Calculated properties

Compound, Symmetry, Case, observed, Theory, Remark, Result
Ge8SiC, Imm2, -, -, LDA, -, electronic DOS in a window of about ±0.2 eV centered on the Fermi energy 0.090 states/eV per atom
LuPdCuSn, "F-43m, No. 216", -, -, PET-MAD-S 1.6 (machine-learned potential), without LO-TO splitting, highest optical phonon frequency at Γ 139 cm-1
Ba2In2O5, P21/c, -, "Ba2In2O5 (Ima2): optical gap = 2.94 eV (at an unstated temperature, by diffuse reflectance spectroscopy, on a polycrystal)", PBEsol, -, computed E_gap 1.97 eV
Pb4S2SeTe, "P4mm, No. 99", "+4.5% uniaxial strain along [100], other dimensions held", -, PET-OMAD-S (machine-learned potential), -, strain energy Es 12.71 meV/atom; tension-positive uniaxial stress 3.057 GPa
Na2TlInCl4, P2/m, -, -, PBEsol, -, wavenumber of the lowest-lying optical phonon at the Brillouin zone centre (negative if imaginary) 30.06 cm-1; average ε∞ 3.732; zero-frequency electronic refractive index (directional average) 1.932
Zn2GeTe4, I-42m, "+1.5% uniaxial strain along [100], other dimensions held", -, r2SCAN, -, strain energy Es 1.035 meV/atom; tension-positive uniaxial stress 0.705 GPa
PuCl3, "P6_3/m, No. 176", +1.5% biaxial strain in the (0001) plane, -, SOGGA, doubtful, computed E_gap 0.00 eV
CsRbCaH4, "I4mm, No. 107", -, -, PET-OMAD-S+D3(BJ) (machine-learned potential), -, Voigt–Reuss–Hill shear modulus 15.29 GPa; Hill-averaged Young's modulus 36.62 GPa; C11 45.09 GPa; C12 8.74 GPa; C13 7.61 GPa; C33 43.67 GPa